Crystal; Space group; System; experiment; Functional; Remark; Result
trigonal Sn4SiGe3; P3m1; -1.5% biaxial strain in the (0001) plane; -; PET-MAD-S 1.6 (machine-learned potential); -; atomic volume 28 A^3/atom
monoclinic ZrHfBaCaO6; Pm; +2% uniaxial strain along [100]; -; r²SCAN; -; "unit cell dimension a 5.961 Å; lattice parameter b 4.105 Å; unit-cell edge length c 5.831 Å; ρ_calc 6.324 g/cm^3; mean distance to the closest neighbouring atom 2.149 Å; minimum first-shell distance around O 2.015 Å"
spinel ZnIn2O4; Fd-3m; +0.5% biaxial strain in the (001) plane; -; PBE; -; atomic volume 13 A^3/atom
rhombohedral AlGa2InS6; R3; -; -; LDA; -; "ρ_calc 4.307 g/cm^3; mean distance to the closest neighbouring atom 2.382 Å; unit cell dimension a 6.167 Å; unit-cell edge length c 16.63 Å; average distance from the S site to the atoms in its nearest-neighbour shell 2.441 Å"
trigonal Al2V8C3N3; P3m1; -; -; PBEsol; doubtful: it includes the strain energy of another functional's geometry; E_f -0.9 eV/atom
wurtzite CuI; P63mc; -; CuI (zinc blende (gamma), F-43m): highest zone-centre phonon = 133.3 cm⁻¹ (single crystal, 10 K, first-order Raman scattering); PBE; without LO-TO splitting; highest optical phonon frequency at Γ 136 cm^-1
monoclinic LaKSiS4; P21/m; -; -; r²SCAN; -; effective mass of electrons 1.69 m₀
tetragonal AlGaP2; P-4m2; -; -; PET-OMAD-S+D3(BJ) (machine-learned potential); -; bulk modulus B0 86 GPa
orthorhombic TaLaN2O; Fmmm; +2% uniaxial strain along [010]; -; r²SCAN; doubtful; hole effective mass mh* harmonically averaged over directions 1.987 m₀
CuAu-ordered Ga2PAs; -; -; -; PET-OMat-S (machine-learned potential); -; "G_Hill 42.43 GPa; Young's modulus (Voigt–Reuss–Hill average) 104.7 GPa; elastic constant C11 129.5 GPa; elastic constant C12 21.04 GPa; elastic constant C13 45.54 GPa; elastic constant C33 106.6 GPa"
monoclinic NiPdGeSi; Pm; -; -; LDA; -; E_f -0.5 eV/atom
FeCo2; R3m; -1.5% biaxial strain in the (10-10) plane; -; SevenNet-l3i5 (machine-learned potential); -; "E_strained − E_unstrained 5.435 meV atom⁻¹; average in-plane normal stress (+ tensile, − compressive) -4.909 GPa"